With r2SCAN+U, we obtain for CaNiSi2O6 (C2/c) a G-modulus of 69.7 GPa, a Young's modulus of 176 GPa, a lateral contraction ratio ν of 0.26, a density ρ of 3.81 g cm⁻³, a B of 121 GPa and an elastic anisotropy index Aᵁ of 0.38. In experiments on CaNiSi2O6 (C2/c), the bulk modulus is 124 GPa (single crystal, single-crystal X-ray P-V data to 7.76 GPa).
Calculations on monoclinic C4H16I4N2O2Pb (P21/c) with r2SCAN+rVV10 yield a G-modulus of 7.8 GPa, a Young's modulus of 20.4 GPa, a lateral contraction ratio ν of 0.31, a density ρ of 3.52 g cm⁻³, a B of 17.4 GPa and an elastic anisotropy index Aᵁ of 0.59.
With DFT (r2SCAN), we obtain for hexagonal Pd6CaAs4 (P-6m2) a G-modulus of 29.2 GPa, a Young's modulus of 81.7 GPa, a lateral contraction ratio ν of 0.40, a density ρ of 8.74 g cm⁻³, a B of 131 GPa and an elastic anisotropy index Aᵁ of 0.05.
With r2SCAN+U, we obtain for rhombohedral Mo7La7O30 (R-3) a G-modulus of 55.5 GPa, a Young's modulus of 143 GPa, a lateral contraction ratio ν of 0.29, a density ρ of 6.09 g cm⁻³, a B of 114 GPa and an elastic anisotropy index Aᵁ of 0.43.